Simulation summary

| formula | symmetry | system | theory | remark | result | measured |
|---|---|---|---|---|---|---|
| La3Te4 | R-3m | - | r2SCAN+rVV10 | - | K0 28 GPa | La3Te4 (I-43d): bulk modulus 50 GPa (experimental value quoted in Table 1) |
| LiMgSeH | #166 | - | PBEsol+D3(BJ) | - | average electron effective mass 0.41 m0 | - |
| Sn2SeTe | Pmn21 | +2.4% uniaxial strain along [100] | TASK | - | calculated direct gap Eg,dir 1.314 eV | - |
| LaKF4 | P4/mmm | - | PBEsol+U+D3(BJ) | - | G_Hill 31.72 GPa; Young's modulus (Voigt–Reuss–Hill average) 81.57 GPa; elastic stiffness c11 133.1 GPa; elastic stiffness c12 48.31 GPa; elastic stiffness c13 35.74 GPa | - |
| Mg2Fe3In | R-3m | - | PBEsol | - | heat of formation 0.15 eV/atom | - |
| Li2CaPH | Cmcm | on the lattice of Li2SrPH | evGW0@r2SCAN | - | calculated direct gap Eg,dir 2.778 eV | - |
| NbSi₃C₂Ge₂ | #115 | - | r²SCAN | doubtful | density of states N(E) averaged over approximately EF ± 0.2 eV 0.339 states/eV per atom | - |
| scheelite-type lutetium orthovanadate | - | - | PBEsol | - | volume per atom 11.2 Å3/atom | LuVO4 (I41/amd): volume 12.80 Å³/atom (298 K, diffraction) |
| Sr2TeSe | P4/mmm | - | PET-MAD-S 1.6 (machine-learned potential) | - | volume per atom 30.7 Å3/atom | - |
| ordered Cd₀.₆Hg₀.₄S | #44 | - | HSE06 | - | a-axis length 4.178 Å; length of lattice vector b 20.87 Å; c-axis lattice parameter 5.910 Å; density 5.793 g/cm3; mean distance to the closest neighbouring atom 2.554 Å; shortest S–neighbor distance in the first coordination shell 2.551 Å | - |
| SbSO | #139 | - | r²SCAN | - | density 5.380 g/cm3; mean distance to the closest neighbouring atom 2.201 Å; a-axis length 3.824 Å; c-axis lattice parameter 14.34 Å; average distance from the S site to its first coordination shell 2.054 Å | - |
| ScSe2 | Pmmn | - | PBEsol | - | heat of formation -1.36 eV/atom | - |
| In₂Ti₂O₇ | #12 | +1% biaxial strain in the (001) plane | SevenNet-l3i5 (machine-learned potential) | - | volume per atom 14.3 Å3/atom | - |
| NiCu₃Al | #107 | at 2.5 GPa | HSE06 | - | density of states N(E) averaged over approximately EF ± 0.2 eV 0.307 states/eV per atom | - |
| PbZrSi₂O₇ | #5 | - | HSE06 | - | density 5.388 g/cm3; mean distance to the closest neighbouring atom 1.736 Å; a-axis length 7.061 Å; length of lattice vector b 8.817 Å; c-axis lattice parameter 4.695 Å; interaxial angle β in the conventional cell 100.3 degrees | - |
| MoAs₂ (molybdenum diarsenide) | #12 | +2% biaxial strain in the (010) plane | r2SCAN-L | - | density of states N(E) averaged over approximately EF ± 0.2 eV 0.376 states/eV per atom | - |